Calculated properties

| Crystal | Space group | Functional | Remark | Result | observed |
|---|---|---|---|---|---|
| ZnTi3O7 | Cc | HSEsol | - | calculated least direct gap 4.12 eV; density 4.88 g/cm³; energy above competing phases 85 meV/atom | - |
| Rb3NaCuSiAs3 | P-6 | HSE06 | - | calculated least direct gap 0.95 eV; calculated band gap with spin-orbit coupling 0.89 eV | - |
| MgBe2S3 | Cc | HSE06 | - | calculated least direct gap 4.36 eV; density 2.29 g/cm³; energy above competing phases 64 meV/atom | - |
| Cs8In27Sb19 | R3 | HSE06 | - | calculated least direct gap 0.55 eV | - |
| Li2Ga3AlAs2Te4 | P-4m2 | r2SCAN+rVV10 | - | calculated least direct gap 1.25 eV | - |
| Ga2Te5 | Cmc21 | HSE06 | - | calculated least direct gap 1.34 eV | Ga2Te5 (I4/m): smallest direct gap = 1.36 eV (film, optical absorption corrected for scattering) |
| NaTaSe2 | P63/mmc | HSE06 | - | calculated least direct gap 1.72 eV | - |
| BiAsO4 | C2/c | HSE06 | - | calculated least direct gap 4.08 eV | - |
| Sm3VO7 | P21/c | HSE06 | 4f levels left out | calculated least direct gap 3.63 eV | - |
| ZnMo3O7 | R3 | r2SCANh | - | calculated least direct gap 1.75 eV; calculated band gap with spin-orbit coupling 1.73 eV; density 6.28 g/cm³; energy above competing phases 71 meV/atom | - |
| Ra3GaN3 | Cmcm | HSE06 | - | calculated least direct gap 1.00 eV; calculated band gap with spin-orbit coupling 0.91 eV | - |
| Li3Au5S4 | R-3m | HSEsol | - | calculated least direct gap 2.44 eV; density 8.11 g/cm³; energy above competing phases 44 meV/atom | - |